Relaxed structures from a DFT study of interstitial Pt in BaTiO3 (P4mm)

They can include metastable forms and reference structures, such as a clean host or a free molecule. Learned potentials proposed many of the starting structures, and made any amorphous part.

A periodic cell (Ba12O36PtTi12, charge +3, net moment 1 μB), relaxed in DD-RSH-CAM:
61
Lattice="-3.972 -7.944 -4.1134 3.972 -7.944 4.1134 -7.944 3.972 4.1134" pbc="T T T"
Ti -6.086 -5.879 -2.203
O -1.985 -11.886 -2.032
O -3.94 -9.846 -1.991
O -5.953 -7.942 -1.987
Pt -3.952 -7.946 -2.012
O -1.953 -7.942 -1.964
O -7.915 -5.967 -2.028
O -3.954 -6.044 -1.96
O -1.992 -4.004 -2.03
Ba -7.949 -3.964 -0.063
Ba -3.95 -11.847 -0.021
Ba -7.872 -7.942 -0.037
Ba -0.031 -7.929 -0.016
Ba -3.954 -4.027 -0.022
O -5.905 -9.901 0.146
O -9.896 -5.963 0.135
O -1.971 -13.888 0.154
O -1.964 -9.936 0.232
O -5.94 -5.949 0.22
O -1.961 -5.936 0.23
O -5.92 -2.014 0.153
O -1.966 -1.998 0.154
Ba -3.916 -7.897 0.676
Ti -5.943 -9.911 1.922
Ti -9.767 -6.042 1.895
Ti -2.107 -2.065 1.923
Ti -5.943 -1.953 1.922
Ti -9.783 -1.907 1.907
Ti -1.92 -9.974 1.998
Ti -1.854 -5.916 2.011
Ti -5.939 -5.843 1.998
O -1.947 -11.953 2.141
O 0.033 -9.982 2.125
O -7.95 -5.957 2.123
O 0.036 -5.903 2.107
O -5.977 -3.955 2.142
O -1.937 -3.926 2.138
O -7.935 -1.966 2.084
O -3.948 -1.999 2.099
O -5.916 -0.012 2.063
O -3.947 -9.969 2.175
O -5.974 -8.005 2.173
O -1.896 -7.932 2.2
O -3.994 -5.893 2.208
Ba -7.938 -7.987 4.038
Ba 0.051 -7.95 4.038
Ba -3.969 -3.968 4.033
Ba -7.929 0.047 4.036
Ba -3.941 -7.925 4.106
O -6.013 -5.984 4.221
O -1.916 -5.953 4.2
O -5.977 -1.935 4.2
O -5.964 -9.958 4.27
Ti -6.026 -5.983 5.978
Ti -1.973 -5.984 5.968
Ti -5.967 -1.952 5.96
O -3.941 -6.018 6.105
O -6.008 -3.978 6.103
O -1.945 -4.011 6.146
O -3.995 -1.967 6.129
Ba -3.991 -3.997 7.607

A periodic cell (Ba12O36PtTi12, charge +2), relaxed in DD-RSH-CAM with forces of up to 0.15 eV/Å left:
61
Lattice="-3.972 -7.944 -4.1134 3.972 -7.944 4.1134 -7.944 3.972 4.1134" pbc="T T T"
Ti -6.036 -5.893 -2.214
O -1.98 -11.892 -2.046
O -3.945 -9.949 -2.011
O -5.967 -7.945 -1.997
Pt -3.96 -7.945 -2.025
O -1.956 -7.939 -1.988
O -7.915 -5.965 -2.027
O -3.965 -5.94 -1.976
O -1.993 -3.991 -2.038
Ba -7.966 -3.973 -0.061
Ba -3.965 -11.851 -0.027
Ba -0.062 -7.933 -0.025
Ba -3.979 -4.035 -0.014
O -1.985 -13.888 0.138
O -9.909 -5.966 0.111
O -1.984 -2.004 0.135
O -5.917 -9.895 0.157
O -1.979 -9.936 0.235
O -5.962 -5.955 0.23
O -1.975 -5.944 0.232
O -5.936 -2.021 0.158
Ba -3.947 -7.908 0.623
Ti -5.973 -9.934 1.926
Ti -9.866 -6.038 1.875
Ti -2.062 -2.054 1.911
Ti -5.971 -1.992 1.932
Ti -9.873 -1.927 1.891
O -5.924 -11.925 2.038
Ti -1.948 -9.97 2
O 1.921 -7.939 1.993
Ti -6.011 -5.9 2.001
Ti -1.922 -5.916 2.011
O -1.977 -11.948 2.136
O 0.021 -9.982 2.127
O -7.973 -5.953 2.118
O 0.032 -5.907 2.104
O -5.987 -3.955 2.147
O -1.961 -3.938 2.135
O -7.958 -1.965 2.079
O -3.945 -2.004 2.102
O -5.927 0.001 2.066
O -3.956 -9.956 2.182
O -5.987 -7.957 2.178
O -1.916 -7.942 2.199
O -3.961 -5.904 2.207
Ba -7.967 -7.986 4.036
Ba 0.034 -7.959 4.05
Ba -3.984 -3.974 4.034
Ba -7.953 0.034 4.029
Ba -3.957 -7.936 4.111
Ba -3.923 -0.009 4.06
O -5.979 -9.949 4.25
O -6.027 -5.98 4.218
O -1.919 -5.956 4.213
O -5.992 -1.944 4.195
Ti -6.037 -5.999 5.981
Ti -1.962 -6.007 5.983
Ti -6.011 -1.967 5.963
O -3.957 -6.017 6.104
O -3.985 -1.963 6.131
Ba -4.005 -4.003 7.63
